Compound; Symmetry; Case; Theory; Remark; Result; measured
orthorhombic AgAl7; Fmmm, no. 69; -; DFT (r2SCAN); -; "lattice parameter a 5.711 Å; unit-cell edge length b 7.979 Å; c-axis length 11.38 Å; ρ 3.800 g/cc; ⟨dNN⟩ 2.821 Å"; -
Ga4NP3; P3m1; -; vdW-DF3-opt2; -; volume per atom 18.2 Å³/atom; -
monoclinic InGa3N3As; Cm, no. 8; -; DFT-PBEsol; without LO-TO splitting; ω_max(Γ) 601 1/cm; -
AuAgSn4; P2/m; -; hybrid DFT (HSE06); -; lowest optical-branch frequency at the BZ center (negative for an imaginary mode) 20.60 1/cm; -
orthorhombic Ba2Cu2In; Immm, no. 71; -; DFT-PBEsol; -; "polycrystalline P-wave velocity 3.004 km/s; transverse sound velocity vt of the polycrystalline aggregate 1.564 km/s; Debye temperature ΘD from the average sound velocity 174.4 K"; -
γ-CuTi-type TiAg; -; -; PET-OMat-S (machine-learned potential); -; formation energy per atom -0.06 eV atom⁻¹; formation enthalpy = -3.199 kJ/mol, or -0.01658 eV/atom (powder, direct synthesis calorimetry)
rhombohedral CaAgSeCl; R-3m, no. 166; -; optB88-vdW; doubtful: it relaxed to a cell whose proportions differ from the given one's by over 8%; volume per atom 24.1 Å³/atom; -
tetragonal BaCo2SbAs; I4mm, no. 107; -; PET-OMat-S (machine-learned potential); -; bulk modulus K 56 GPa; -
Ga3As2Sb; Pmn21; -; PET-MAD-S 1.6 (machine-learned potential); -; volume per atom 24.7 Å³/atom; -
Ge3C; P-4m2; -; optB88-vdW; -; formation energy per atom 0.54 eV atom⁻¹; -
Ta2Sn2S7Se; P3m1; +1.5% uniaxial strain along [11-20], other dimensions held; r²SCAN+D3(BJ); -; "⟨dNN⟩ 2.523 Å; shortest bond length from S to its first coordination sphere 2.488 Å; maximum first-shell bond length around sulfur 2.549 Å"; -
rhombohedral CaNiCu2; R3m, no. 160; -; hybrid DFT (HSE06); -; "D(E) averaged from about 0.2 eV below to about 0.2 eV above EF 0.336 states/eV per atom; average vF 7.465 10⁵ m/s"; -
trigonal Ta2W3CN4; P3m1, no. 156; -; DFT (r2SCAN); -; D(E) averaged from about 0.2 eV below to about 0.2 eV above EF 0.367 states/eV per atom; -
tetragonal BaCu2P2; P4/nmm, no. 129; -; PET-OMat-S (machine-learned potential); -; "elastic constant C44 63.69 GPa; isotropic Poisson ratio (VRH) 0.274; polycrystalline P-wave velocity 4.625 km/s; transverse sound velocity vt of the polycrystalline aggregate 2.582 km/s; Debye temperature ΘD from the average sound velocity 324.1 K"; -
SnPbSi2O8; Cmmm; -; hybrid DFT (HSE06); -; calculated direct band gap 2.781 eV; -
tetragonal Mg2YCo2; I4/mmm, no. 139; -; DFT-PBEsol; -; "D(E) averaged from about 0.2 eV below to about 0.2 eV above EF 1.072 states/eV per atom; spin polarization near the Fermi level -48.59 %; G_Hill 28.40 GPa; Young's modulus (Voigt–Reuss–Hill average) 75.72 GPa; elastic constant C11 109.3 GPa; elastic constant C12 57.03 GPa"; -
tetragonal BaCuGe3; I4mm, no. 107; keeping the BaAuGe3 lattice; r²SCAN+SOC; -; D(E) averaged from about 0.2 eV below to about 0.2 eV above EF 0.258 states/eV per atom; -
tetragonal Zr2In; I4/mmm, no. 139; -; hybrid DFT (HSE06); -; calculated band gap 0.00 eV; -
Mn2CdHgS3Se; Pm; -; DFT (r2SCAN); not the ground state; formation energy per atom -0.79 eV atom⁻¹; -
Cr3Ge; Pm-3n; -3% biaxial strain in the (001) plane; SG4; without LO-TO splitting; ω_max(Γ) 375 1/cm; -
CaAg4P2; R-3m; -; MACE-MPA-0 (machine-learned potential); -; volume per atom 19.1 Å³/atom; -
tetragonal YTaO4; I-4m2, no. 119; -; DFT (LDA); doubtful; electron band mass 0.47 m_0; -
tetragonal AlHfZn; I4mm, no. 107; -; DFT (r2SCAN); -; "resistivity–mean free path product in the basal plane 9.421 10⁻¹⁶ Ω m²; ρ0 × λ (∥ c) 25.09 10⁻¹⁶ Ω m²"; -
TiNbAl2; Pmn21; -; PET-OMAD-S (machine-learned potential); -; "G_Hill 66.78 GPa; Young's modulus (Voigt–Reuss–Hill average) 170.2 GPa; maximum phonon frequency at Γ (simulation cell) 347.3 1/cm; excess enthalpy over a mechanical mixture of Pnma TiAl and Pnma NbAl -16.57 meV per atom; isotropic Poisson ratio (VRH) 0.274; polycrystalline P-wave velocity 6.545 km/s"; -